DFT results

- stannite Cu2ZnSiTe4 (space group I-42m): SCAN volume 26.1 Å^3/atom
- ordered GeS₀.₅Se₁.₅ (space group No. 164): LDA volume 21.0 Å^3/atom
- Ti₂Cr (space group No. 63), uniaxial strain ∥ [010]: +2.4%: PET-MAD-S 1.6 (machine-learned potential) volume 15.2 Å^3/atom
- Cs2KMoBr6 (space group Fm-3m): HSE volume 37.9 Å^3/atom
- HfPtS₃Te (space group No. 156): HSE06+D3(BJ) volume 21.4 Å^3/atom
- cubic boron arsenide (space group No. 216), uniaxial strain ∥ [001]: +1.5%: LDA volume 13.4 Å^3/atom [observed: unstrained BAs (F-43m): volume 13.63 Å³/atom (diffraction)]
- ordered Cd₀.₅Zn₀.₅Ga₂O₄ (space group No. 160): PET-MAD-S 1.6 (machine-learned potential) volume 10.9 Å^3/atom
- silver iodate (space group No. 160): SevenNet-0+D3(BJ) (machine-learned potential) volume 16.4 Å^3/atom [observed: AgIO3 (Pca21): volume 15.94 Å³/atom (diffraction)]
- CsRb₅Cl₂Br₄ (space group No. 12): HSE volume 41.7 Å^3/atom
- Hg₂IrCu₃ (space group No. 166): GGA-PBEsol volume 14.9 Å^3/atom
- Pd₃Zn (space group No. 221), biaxial ε_∥ = +1.5%, (001) plane: LDA volume 13.9 Å^3/atom
- Li₃Cu (space group No. 25): GGA-PBEsol (remark: doubtful: two programs disagree under PBEsol) volume 14.6 Å^3/atom
- Sr₂Cu₂MgO₂Se₂ (space group No. 139): MACE-MPA-0 (machine-learned potential) volume 17.1 Å^3/atom
- TaRh₂ (space group No. 194): r²SCAN+SOC volume 15.1 Å^3/atom
- boron nitride (space group No. 42): r²SCAN+rVV10 volume 8.9 Å^3/atom [observed: BN (F-43m): volume 5.91 Å³/atom (diffraction)]
- Ta₂NbC₂Si (space group No. 107): r²SCAN+SOC volume 14.0 Å^3/atom